Calculated properties

Formula & Symmetry & System & Theory & Remark & Result & lab value \\
\hline
LaAuS2 & Pnnm & - & GW (G0W0@r²SCAN) & - & theoretical direct gap E$_g$,dir 2.387 eV & - \\
RbYS2 & P63/mmc & - & SOGGA & - & theoretical E$_{gap}$ 2.17 eV & RbYS2 (R-3m): band gap 4.04 eV (doped, band edge in photoluminescence excitation) \\
B$_2$NP & P3m1 & - & N12 & without LO-TO splitting & highest Γ-point phonon frequency 970 cm^-1 & - \\
lutetium gallium aluminum selenide LuGaAl$_2$Se$_6$ & R3m & - & DFT-HSE06 & - & theoretical E$_{gap}$ 1.40 eV & - \\
LiSr2BiO & P4/mmm & - & SCAN & - & average volume per atom 23.9 A^3/atom & - \\
lanthanum yttrium molybdenum oxide La$_2$YMoO$_6$ & P1 & - & DFT-r2SCAN & not the ground state & direction-averaged hole mass m$_h$ (harmonic mean) 3.942 m_e; highest Γ-point phonon frequency of the simulation cell 582.4 cm^-1; largest atomic spin magnetic moment 1.978 μB; ΔH$_{mix}$ relative to Y$_3$MoO$_6$ (R-3) and La$_3$MoO$_6$ (R-3) 11.30 meV/atom & - \\
ordered In$_{0.2}$Ga$_{0.6}$Al$_{0.2}$As & R3m & - & DFT-HSE06 & - & theoretical direct gap E$_g$,dir 0.921 eV & - \\
Li2Sr2PAs & P-6m2 & - & DFT (LDA) & without LO-TO splitting & highest Γ-point phonon frequency 421 cm^-1 & - \\
ordered Ge$_{0.625}$Si$_{0.375}$ & R3m & - & HSEsol & without LO-TO splitting & highest Γ-point phonon frequency 421 cm^-1 & - \\
tungsten molybdenum vanadium carbide WMoVC$_3$ & P-6 & - & DFT-PBEsol & - & bulk elastic modulus 355 GPa & - \\
cesium potassium silver antimonide Cs$_3$K$_2$AgSb$_2$ & R-3m & - & DFT-PBEsol & - & bulk elastic modulus 15 GPa & - \\
GeO$_4$Pt & I4$_1$md & - & DFT-r2SCAN & - & average volume per atom 10.1 A^3/atom & - \\
ordered AlTe$_{0.5}$S$_{0.5}$ & C2/m & - & r²SCAN+D3(BJ) & - & theoretical E$_{gap}$ 1.38 eV & - \\
beryllium mercury sulfide BeHg$_3$S$_4$ & I-42m & - & DFT-r2SCAN & - & frequency of the lowest Γ-point optical mode (negative values denote imaginary frequencies) 27.54 cm^-1 & - \\
La-Rh-Ni compound La$_2$Rh$_3$Ni & R-3m & - & DFT-r2SCAN & - & bulk elastic modulus 137 GPa & - \\
ordered Cd$_{0.5}$Hg$_{0.5}$S & I-42d & - & DFT-r2SCAN & - & calculated density 6.091 g/cm³; average nearest-neighbor distance ⟨d$_{NN}$⟩ 2.550 Å; a-axis lattice constant 5.897 Å; lattice constant c 11.83 Å; mean nearest-neighbour (NN) distance of sulfur for a coordination number of 4 2.556 Å & - \\
CHfMoN$_2$Zr & Cmcm & - & DFT-r2SCAN & - & D(E) averaged from about 0.4 eV below to about 0.4 eV above E$_F$ 0.534 states/eV per atom & - \\
LiNOZr & Pmmn & - & PBEsol+U & doubtful & direction-averaged hole mass m$_h$ (harmonic mean) 0.448 m_e & - \\
indium gallium telluride InGa$_2$Te$_2$ & R3m & - & SG4 & - & enthalpy of formation -0.18 eV per atom & - \\
Rb2AsF5 & I4mm & - & SCAN+rVV10 & - & theoretical E$_{gap}$ 5.51 eV & - \\
hafnium zirconium oxide Hf$_3$ZrO & Pm-3m & - & DFT-PBEsol & - & bulk elastic modulus 146 GPa & - \\
ZrRh & Pnma & on the lattice of ZrAl & HSE12s & - & D(E) averaged from about 0.2 eV below to about 0.2 eV above E$_F$ 0.468 states/eV per atom & - \\
Pd4Al3Ga & Im-3m & - & MS-PBEl & - & enthalpy of formation -0.89 eV per atom & - \\
Ba-Cu-Zn-Sn compound Ba$_2$CuZnSn$_2$ & P-6m2 & - & DFT-PBEsol & - & elastic stiffness c33 57.77 GPa; elastic stiffness c44 24.01 GPa; direction-averaged Drude plasma frequency 3.021 eV; basal-plane Drude plasma energy ħω_p 3.687 eV; direction-averaged ρλ 34.26 10⁻¹⁶ Ω m²; basal-plane ρλ 23.08 10⁻¹⁶ Ω m² & - \\